HISS predicts that ordered Hg0.75Zn0.25Se0.25Te0.75 (Pmm2) (biaxial ε∥ = +0.8%, (001) plane) has a volume of 32 Å³ per atom.
PET-MAD-S 1.6 (machine-learned potential) predicts that FrAgF5 (C2/m) has a volume of 18 Å³ per atom.
r2SCAN+rVV10 gives HfS (F-43m) a volume of 22 Å³ per atom.
DFT-PBEsol gives CdZn3S4 (R3m) (at 6 GPa) a volume of 19 Å³ per atom.
DFT-HSE06 gives Cd4S3Se (Amm2) a volume of 26 Å³ per atom.
rVV10 predicts that AsP7S12 (P1) has a volume of 23 Å³ per atom.
PET-OMat-S (machine-learned potential) predicts that BaZnGe (P-6m2) has a volume of 28 Å³ per atom. As measured, BaZnGe (P63/mmc) has a volume of 27.68 Å³/atom (diffraction).
DFT-PBEsol predicts that Ge2Sn5Si (Cmm2) (+3% biaxial strain in the (001) plane) has a volume of 32 Å³ per atom.
DFT-PBEsol gives Na2PbSe2 (P-3m1) a volume of 27 Å³ per atom.
optB88-vdW predicts that LaPtGaN (P4/nmm) has a volume of 18 Å³ per atom.
vdW-DF2 gives CIN (R3m) (at 1 gigapascals) a volume of 25 Å³ per atom.
DFT-HSE06 predicts that TaPd2 (Cmcm) (remark: doubtful) has a volume of 16 Å³ per atom. Experiment gives TaPd2 (Immm) a volume of 15.36 Å³/atom (diffraction).